{"formula": "rhombohedral FeMn", "sg": "R-3m, #166", "xc": "RPA@PBEsol", "remark": "not the ground state; doubtful: it includes the strain energy of another functional's geometry", "E − E(Pmma) [meV atom⁻¹]": 77.77}
{"formula": "hexagonal RhCo5", "sg": "P-62m, #189", "xc": "DFT (PBEsol)", "isotropic aggregate VS [km/s]": 3.374, "elastic-constant Debye temperature TD [K]": 503.5}
{"formula": "orthorhombic ZrRuSi", "sg": "Ima2, #46", "xc": "r²SCAN+SOC", "remark": "doubtful: it includes the strain energy of another functional's geometry", "E − E(P-62m) [meV atom⁻¹]": -5.36}
{"formula": "tetragonal KLaHf2O6", "sg": "P4/mmm, #123", "xc": "DFT (PBEsol)", "conduction-band effective mass [m₀]": 0.56}
{"formula": "tetragonal Ag2Pd2SbAs", "sg": "P4mm, #99", "xc": "vdW-DF-cx", "remark": "doubtful: it includes the strain energy of another functional's geometry", "E_form [eV atom⁻¹]": -0.07}
{"formula": "orthorhombic Mg5BeNiS8", "sg": "Immm, #71", "xc": "DFT (PBEsol)", "remark": "doubtful: the gap is so narrow that the bands may be inverted", "conduction-band effective mass [m₀]": 0.48}
{"formula": "cubic MgSr", "sg": "Pm-3m, #221", "xc": "DFT (PBEsol)", "E_form [eV atom⁻¹]": -0.06}
{"formula": "hexagonal CsZnP", "sg": "P-6m2, #187", "xc": "PBEsol+D3(BJ)", "volume per atom [Å³/atom]": 26.2}
{"formula": "tetragonal FeAlGe", "sg": "P4_2/mmc, #131", "xc": "TPSS", "mean density of states in a window of roughly ±0.2 eV centred on EF [states/eV per atom]": 0.613}
{"formula": "tetragonal YCrGa5", "sg": "P4/mmm, #123", "case": "spins ferromagnetic", "xc": "rMS-RPBEl", "mean density of states in a window of roughly ±0.4 eV centred on EF [states/eV per atom]": 0.369, "spin polarisation in the vicinity of the Fermi level [%]": -10.08, "highest spin moment of any atom [Bohr magnetons]": 2.939}
{"formula": "orthorhombic Ba2In2O5", "sg": "Ima2, #46", "case": "-1% uniaxial strain along [010]", "xc": "r2SCAN meta-GGA", "cell length a [angstrom]": 16.80, "unit-cell parameter b [angstrom]": 6.084, "lattice parameter c [angstrom]": 5.996, "ρ_calc [g cm⁻³]": 6.334, "nearest-neighbor distance averaged over all atoms [angstrom]": 2.215, "smallest first-neighbour distance of barium [angstrom]": 2.644, "experiment": "Ba2In2O5 (Ima2): a = 16.754, b = 6.105, c = 5.973 Å (diffraction, on the paper's own axes)"}
{"formula": "TiTaNb", "sg": "P3m1", "xc": "HSE06 hybrid DFT", "mean density of states in a window of roughly ±0.2 eV centred on EF [states/eV per atom]": 0.985, "average Fermi velocity [10⁵ m/s]": 3.975}
{"formula": "CoPd4In5", "sg": "P4/mmm", "xc": "DFT-LDA", "mean density of states in a window of roughly ±0.2 eV centred on EF [states/eV per atom]": 0.424, "spin polarisation in the vicinity of the Fermi level [%]": -5.30, "highest spin moment of any atom [Bohr magnetons]": 0.621}
{"formula": "In2Al5P6As", "sg": "R3m", "xc": "PET-OMAD-S (machine-learned potential)", "min. optical phonon freq. at Γ (imag. as negative) [1/cm]": 35.14}
{"formula": "rhombohedral MnIr2Al4", "sg": "R-3m, #166", "xc": "PBEsol+DMFT", "max. long-lived d moment (PM state) [Bohr magnetons]": 3.011, "largest equal-time local magnetic moment of any d shell [Bohr magnetons]": 3.247}
{"formula": "monoclinic MgRh6Pt", "sg": "C2/m, #12", "case": "at 2.5 GPa", "xc": "r2SCAN meta-GGA", "volume per atom [Å³/atom]": 14.0}
{"formula": "tetragonal Cd4BeS5", "sg": "I-4m2, #119", "xc": "DFT (PBEsol)", "remark": "without LO-TO splitting", "highest-frequency Γ mode without LO–TO splitting [1/cm]": 499}
{"formula": "trigonal RuAl3Co2", "sg": "P3m1, #156", "xc": "PET-OMat-S (machine-learned potential)", "min. optical phonon freq. at Γ (imag. as negative) [1/cm]": 76.87}
{"formula": "monoclinic MgSrO4", "sg": "C2/m, #12", "case": "at 12 GPa", "xc": "HSE06 hybrid DFT", "volume per atom [Å³/atom]": 10.9}
{"formula": "tetragonal Os2PO5", "sg": "I4_1/amd, #141", "case": "-2% uniaxial strain along [001]", "xc": "TASK", "mean density of states in a window of roughly ±0.4 eV centred on EF [states/eV per atom]": 0.100}
{"formula": "orthorhombic Pb3SnSeTe2S", "sg": "Fmm2, #42", "xc": "r²SCAN50", "remark": "doubtful: the cells may differ in a second way, such as a distortion that only some of them made, so their differences needn't come from the stated change", "calculated E_gap [eV]": 2.38}
{"formula": "rhombohedral Co4PtMn3", "sg": "R3m, #160", "xc": "DFT (PBEsol)", "remark": "doubtful", "volume per atom [Å³/atom]": 11.1}
{"formula": "hexagonal HfTaSi", "sg": "P-62m, #189", "xc": "DFT (PBEsol)", "E_form [eV atom⁻¹]": -0.65}
{"formula": "tetragonal MgSnS2", "sg": "P4/nmm, #129", "xc": "PET-OMAD-S (machine-learned potential)", "remark": "doubtful: it relaxed to a cell whose proportions differ from the given one's by over 8%; without LO-TO splitting", "highest-frequency Γ mode without LO–TO splitting [1/cm]": 368}
{"formula": "Mg2AuAlTe4", "sg": "I-42m", "xc": "MACE-MPA-0 (machine-learned potential)", "Hill shear modulus [GPa]": 11.72, "polycrystalline Young's modulus (Hill) [GPa]": 32.07, "elastic constant C11 [GPa]": 49.43, "elastic constant C12 [GPa]": 33.72, "elastic constant C13 [GPa]": 36.74, "elastic constant C33 [GPa]": 52.23}
{"formula": "orthorhombic ScSCl", "sg": "Pmmn, #59", "xc": "B1WC", "calculated E_gap [eV]": 3.14}
{"formula": "RhNi7", "sg": "Fm-3m", "xc": "MACE-MPA-0 (machine-learned potential)", "volume per atom [Å³/atom]": 11.4}
{"formula": "tetragonal NaAlSiO4", "sg": "I-4, #82", "xc": "DSH", "calculated E_gap [eV]": 9.47}
{"formula": "monoclinic AuZn", "sg": "P2_1/m, #11", "xc": "HISS", "mean density of states in a window of roughly ±0.2 eV centred on EF [states/eV per atom]": 0.189}
{"formula": "rhombohedral Sr2PdAl", "sg": "R3m, #160", "xc": "DFT-LDA", "E_form [eV atom⁻¹]": -0.49}
{"formula": "tetragonal Ba2Lu2O5", "sg": "P4/mmm, #123", "case": "at 20 GPa", "xc": "SCAN", "volume per atom [Å³/atom]": 14.7}
{"formula": "orthorhombic ScPd2Sb", "sg": "Immm, #71", "xc": "HSE06 hybrid DFT", "E_form [eV atom⁻¹]": -1.07}